C32H30O8S2 (P-1, #2) (at a pressure of 1 GPa) was studied in HISS, where its computed minimum direct band gap equals 1.283 eV and its hole eff. mass (directional harmonic avg.) equals 5.724 m0.
Al3In2PAs4 (Imm2, #44) (+3% (001) biaxial strain, out-of-plane dimension fixed) was studied in evGW@r2SCAN, where its computed minimum direct band gap equals 1.612 eV.
Sc2SeTe2 (R3m) was studied in HSE, where its computed minimum direct band gap equals 1.879 eV.
KHI2 (R-3m, #166) was studied in GGA-PBEsol, where its computed minimum direct band gap equals 3.895 eV.
Experiment gives unstrained PbWO4 (scheelite, I41/a) a band gap of 3.9 eV. Within HSE, scheelite-type PbWO4 (I41/a) (+0.5% uniaxial strain along [001]) is found to have a computed minimum direct band gap of 4.647 eV, a total energy per atom referenced to zero strain of 0.037 meV atom⁻¹ and a σ (uniaxial, tension positive) of 0.323 GPa.
Within GGA-PBEsol, Mg8S5Se2Te (P3m1, #156) is found to have a computed minimum direct band gap of 1.070 eV.
C18H16N4O2 (P-1) (at 4 GPa) was studied in DD-RSH-CAM, where its computed minimum direct band gap equals 3.338 eV.
Measurements on GaTe0.5Se0.5 (alloy, monoclinic, C2/m) find a band gap of 1.8 eV (nanostructure, photoluminescence). Within GW (G₀W₀@HSE06), ordered GaTe0.5Se0.5 (Ima2, #46) is found to have a computed minimum direct band gap of 0.655 eV.